r2SCAN run on orthorhombic Al1 Pt1 Y1 (Pnma), (101) surface plane finished: E_vac − E_F = 3.1 eV
r2SCAN+rVV10 run on MgRhIn2 (Fm-3m) finished: crystal density = 8.24 g/cm³, energy relative to competing phases = 147 meV/atom, cohesion energy = 3.49 eV atom⁻¹, DOS at the Fermi level = 0.33 per eV per atom
r2SCAN run on tetragonal Ba1 Pt50 (I4/m) finished: formation energy = 0.0 eV atom⁻¹
r2SCAN+rVV10 run on TeO3 (Pnma) finished: atomic volume = 12 Å^3/atom [measured: TeO3 (R-3c): volume 11.27 Å³/atom (diffraction)]
r2SCAN+U run on Mg3VO4 (Cmmm) finished: atomic volume = 10 Å^3/atom
r2SCAN+rVV10 run on tetragonal Al1 Cu1 Si1 Te4 (I-4) finished: bulk modulus B = 43 GPa
r2SCAN run on orthorhombic Au4 Hf3 Sn4 (Pmn21), (111) surface plane finished: specific surface energy = 1.2 J m-2
r2SCAN run on orthorhombic Mg1 O2 Zn1 (Pna21) finished: atomic volume = 12 Å^3/atom
r2SCAN run on orthorhombic S8 Sc2 Th5 (Immm) finished: shear modulus = 46 GPa, Young's modulus of elasticity = 120 GPa
r2SCAN+U run on cubic Ca1 Mo2 O4 (Fd-3m) finished: crystal density = 5.15 g/cm³, energy relative to competing phases = 34 meV/atom
HSE06+D3 run on CaSiAs2 (I-42d) finished: atomic volume = 23 Å^3/atom
r2SCAN run on tetragonal As2 Rh2 Sr1 (I4/mmm) finished: bulk modulus B = 85 GPa